Calculated properties

HfCu [Cm]; PBEsol; electronic DOS in a window of about ±0.2 eV centered on the Fermi energy: 0.850 states/eV per atom
orthorhombic FeB [Pnma, #62]; PBEsol; electronic DOS in a window of about ±0.2 eV centered on the Fermi energy: 0.793 states/eV per atom; spin polarization P close to the Fermi level: -76.73 %; largest local magnetic moment (spin contribution): 1.165 μB; vs lab value: ordered moment 1.1 μB (for Fe, 4 K, magnetisation)
rhombohedral Li2AuAgCd4 [R3m, #160]; rSCAN; electronic DOS in a window of about ±0.2 eV centered on the Fermi energy: 0.274 states/eV per atom
tetragonal Sr2FeVO6 [P4/mmm, #123]; PBE; electronic DOS in a window of about ±0.2 eV centered on the Fermi energy: 0.252 states/eV per atom; spin polarization P close to the Fermi level: -34.66 %; largest local magnetic moment (spin contribution): 2.848 μB
cubic ScCd2 [Fd-3m, #227]; LDA; electronic DOS in a window of about ±0.2 eV centered on the Fermi energy: 1.117 states/eV per atom
V4MoCAs4 [P3m1]; PBE; electronic DOS in a window of about ±0.2 eV centered on the Fermi energy: 0.501 states/eV per atom
PbGeAs2 [R3m]; PBE+D3(BJ); electronic DOS in a window of about ±0.2 eV centered on the Fermi energy: 0.164 states/eV per atom; ⟨vF⟩: 3.469 10⁵ m/s
rhombohedral HgSnSTe [R3m, #160]; PW91; electronic DOS in a window of about ±0.2 eV centered on the Fermi energy: 0.393 states/eV per atom; ⟨vF⟩: 6.192 10⁵ m/s
orthorhombic La3Sc [Imm2, #44], uniaxial strain ∥ [010]: +2.4%; BLYP (remark: doubtful: the average over energy may be far from the value at the Fermi level itself, and can even change the other way); electronic DOS in a window of about ±0.2 eV centered on the Fermi energy: 1.889 states/eV per atom
C54-TiSi2, 5 GPa; r2SCAN; electronic DOS in a window of about ±0.2 eV centered on the Fermi energy: 0.333 states/eV per atom
hexagonal YNbSe4 [P-6m2, #187]; LDA; electronic DOS in a window of about ±0.2 eV centered on the Fermi energy: 1.117 states/eV per atom
Sn3Ge6Si [R3m]; LDA (remark: doubtful); electronic DOS in a window of about ±0.2 eV centered on the Fermi energy: 0.035 states/eV per atom
cubic CaWO3 [Pm-3m, #221]; rSCAN; electronic DOS in a window of about ±0.2 eV centered on the Fermi energy: 0.324 states/eV per atom
NiAs-type MoN, uniaxial strain ∥ [0001]: +0.75%; LDA; electronic DOS in a window of about ±0.2 eV centered on the Fermi energy: 0.468 states/eV per atom; ⟨vF⟩: 7.143 10⁵ m/s; axial stress under uniaxial loading (tensile positive): 5.379 GPa
cubic Ge [Ia-3, #206]; GFN1-xTB (tight binding); electronic DOS in a window of about ±0.2 eV centered on the Fermi energy: 0.176 states/eV per atom; modulus of rigidity (Hill average): 33.79 GPa; polycrystalline Young's modulus (Hill): 85.98 GPa; energy relative to the Cmcm phase: 69.66 meV per atom; Poisson's ratio (Voigt–Reuss–Hill average): 0.272; empirically predicted hardness HV: 5.102 GPa; vs lab value: Ge (Fd-3m): shear modulus 54.5 GPa (isotropic aggregate from single-crystal elastic constants), Young's modulus 131.6 GPa (isotropic aggregate from single-crystal data), Poisson's ratio 0.28, microindentation hardness 800 kgf/mm², or 7.85 GPa (single crystal)
B32 LiGa; r2SCAN (remark: doubtful); electronic DOS in a window of about ±0.2 eV centered on the Fermi energy: 0.088 states/eV per atom
monoclinic Ta2Nb4C3 [C2/m, #12], C2/m atomic arrangement with 50% mixed pairs; WC; electronic DOS in a window of about ±0.2 eV centered on the Fermi energy: 0.323 states/eV per atom
hexagonal PtAu [P-6m2, #187], (0001) in-plane biaxial strain of +1.5%; r2SCAN (remark: doubtful); electronic DOS in a window of about ±0.2 eV centered on the Fermi energy: 0.499 states/eV per atom; ΔE vs. the undeformed cell: 6.527 meV per atom
PtNiSi2 [P4mm], +3% uniaxial strain along [100], other dimensions held; PBEsol; electronic DOS in a window of about ±0.2 eV centered on the Fermi energy: 0.276 states/eV per atom; ⟨vF⟩: 5.507 10⁵ m/s; ΔE vs. the undeformed cell: 7.633 meV per atom; axial stress under uniaxial loading (tensile positive): 6.200 GPa
ZrMoN2 [R-3m]; PBE; electronic DOS in a window of about ±0.2 eV centered on the Fermi energy: 0.545 states/eV per atom; ⟨vF⟩: 4.751 10⁵ m/s; modulus of rigidity (Hill average): 117.0 GPa; polycrystalline Young's modulus (Hill): 308.4 GPa; elastic tensor component C11: 414.4 GPa; elastic tensor component C12: 207.5 GPa
Ti2SSe2Te [P3m1]; optB88-vdW; electronic DOS in a window of about ±0.2 eV centered on the Fermi energy: 0.565 states/eV per atom
monoclinic HfIr2NiSi4 [Pm, #6], (010) in-plane biaxial strain of -1.6%; MS2; electronic DOS in a window of about ±0.2 eV centered on the Fermi energy: 0.488 states/eV per atom
Co4Al3Fe [P4/mmm]; PBE; electronic DOS in a window of about ±0.2 eV centered on the Fermi energy: 0.388 states/eV per atom; spin polarization P close to the Fermi level: 53.74 %; largest local magnetic moment (spin contribution): 2.791 μB
NbTaC2 [P4/mmm]; TPSS; electronic DOS in a window of about ±0.2 eV centered on the Fermi energy: 0.340 states/eV per atom; ⟨vF⟩: 8.564 10⁵ m/s
trigonal TaNbVN3 [P3m1, #156], (0001) in-plane biaxial strain of +1.2%; PBE (remark: doubtful); electronic DOS in a window of about ±0.2 eV centered on the Fermi energy: 0.128 states/eV per atom
tetragonal SrFeNC2 [P4/mmm, #123], cell parameters taken from SrFeNO2; PBE; electronic DOS in a window of about ±0.2 eV centered on the Fermi energy: 0.901 states/eV per atom; largest local magnetic moment (spin contribution): 1.291 μB
hexagonal Sn2SiC [P-6m2, #187]; MS2; electronic DOS in a window of about ±0.2 eV centered on the Fermi energy: 0.594 states/eV per atom; ⟨vF⟩: 5.439 10⁵ m/s
HfTa2Nb2N5 [I4/mmm]; PBEsol+SOC; electronic DOS in a window of about ±0.2 eV centered on the Fermi energy: 0.362 states/eV per atom
cubic IrNiSi [F-43m, #216]; r2SCAN; electronic DOS in a window of about ±0.2 eV centered on the Fermi energy: 0.787 states/eV per atom; ⟨vF⟩: 3.737 10⁵ m/s
Ni3CuAl4 [R-3m]; PBE; electronic DOS in a window of about ±0.2 eV centered on the Fermi energy: 0.339 states/eV per atom
orthorhombic Ni2AlAs [Pmn2_1, #31]; PBE; electronic DOS in a window of about ±0.2 eV centered on the Fermi energy: 0.315 states/eV per atom
tetragonal SrBi2TiO6 [P4/mmm, #123]; PBEsol; electronic DOS in a window of about ±0.2 eV centered on the Fermi energy: 0.360 states/eV per atom; spin polarization P close to the Fermi level: 57.74 %; largest local magnetic moment (spin contribution): 1.756 μB